Simulation summary

Rb2CaThSe4 in P2/m; GGA-PBEsol (remark: without LO-TO splitting); top optical phonon 203 cm-1
Hg2SnGeAsP3 in No. 1; r2SCAN meta-GGA; highest zone-centre vibration of the computed cell 355.2 cm⁻¹; energy of mixing from Hg2SnGeP4 and Hg2SnGeAs4 in the I-4 structure 2.711 meV/atom
ScAg3As2O8 in No. 12, +1% uniaxial strain along [010]; GGA-PBEsol (remark: doubtful: two programs disagree under PBEsol); calculated band gap 0.80 eV
VMoF6 in R-3; r2SCAN meta-GGA (remark: doubtful); hole mass (harmonic mean over directions) 5.915 m_e
Mn3FeNi2 in P4/mmm; GGA-PBEsol (remark: doubtful: it relaxed to a cell whose proportions differ from the given one's by over 8%); energy of formation 0.09 eV/atom
Pt2CuGa in No. 47; DFT-LDA (remark: doubtful: it includes the strain energy of another functional's geometry); energy of formation -0.45 eV/atom
V in Fm-3m; r2SCAN meta-GGA; density 6.147 g/cm³; mean distance to the nearest neighbour 2.690 Å; lattice constant a 3.804 Å; shortest distance from V to another atom 2.690 Å; vs experimental value: V (bcc, Im-3m): density = 6110 kg/m³ (292 K)
GaAlNAs in No. 156, at 3 GPa; GGA-PBEsol; phonon-limited resistivity at 300 K 38.5 μΩ cm
Sr2ScRuO6 in No. 225; HSE06 hybrid DFT (remark: not the ground state; without LO-TO splitting); top optical phonon 849 cm-1
RbNa2AuO2 in No. 58; HSE06 hybrid DFT; lattice constant a 5.627 Å; lattice constant b 10.12 Å; lattice constant c 4.038 Å; density 5.204 g/cm³; mean distance to the nearest neighbour 2.255 Å; vs experimental value: a = 5.59, b = 9.928, c = 4.086 Å (diffraction, on the paper's own axes)
ordered PbSe0.5S1.5 in No. 42; DFT-LDA; highest zone-centre vibration of the computed cell 458.6 cm⁻¹
BaSn2 in No. 227; LAK; energy of formation -0.41 eV/atom